Q: What does DFT-PBE give for Hf₂ScKO₆ (Pmm2, no. 25)?
A: The calculated energy gap is 3.0 eV.

Q: What does DFT-PBEsol give for ordered Hf₀.₂₅Ti₀.₇₅O₂ (C222, no. 21) ((001) in-plane biaxial strain of -3%)?
A: The calculated smallest valence-to-conduction band gap at the same k-point is 2.121 eV.

Task: estimate the DFT-r2SCAN result for hcp In (P63/mmc).
Answer: DOS within ~0.2 eV of EF 0.441 states/eV per atom and ⟨vF⟩ 14.71 10⁵ m/s

Q: What does DFT-r2SCAN give for rock-salt KF (uniaxially strained by +1.5% along [111])?
A: The calculated energy gap is 6.9 eV.
As measured, unstrained KF (Fm-3m) has a band gap of 10.5 eV.

Q: What does DFT-r2SCAN give for SnSi₂O₆ (C222, no. 21) (remark: doubtful: it includes the strain energy of another functional's geometry)?
A: The enthalpy of formation is -2.4 eV/atom.

Q: What does revTPSS give for Mn₃GeC (Pm3̄m, no. 221)?
A: The net magnetic moment μ is 0.6 μB/atom.

Q: What does DFT-PBEsol give for α-CsCl ((001) in-plane biaxial strain of +1.5%) (remark: without LO-TO splitting)?
A: The top zone-centre optical mode is 86 cm-1.
As measured, CsCl (Pm-3m) has a highest zone-centre phonon of 101 cm⁻¹ (film, far-infrared transmission).

Q: What does DFT-PBEsol give for NaCl-type CsF?
A: The mean atomic volume is 26 A^3/atom.
Measurements on CsF (Fm-3m) find a volume of 27.11 Å³/atom (diffraction).

Task: estimate the DFT (LDA) result for CuBr2 (P-3m1).
Answer: net magnetic moment μ 0.0 μB/atom

Q: What does SevenNet-0 (machine-learned potential) give for VCrCN (R3m, no. 160)?
A: The mean atomic volume is 9 A^3/atom.

Q: What does DFT-PBE give for SnGeSi (Pmm2, no. 25) (uniaxially strained by +0.75% along [001])?
A: The calculated energy gap is 0.0 eV.

Task: estimate the DFT-HSE06 result for KLaRu2O6 (I-42m).
Answer: net magnetic moment μ 0.4 μB/atom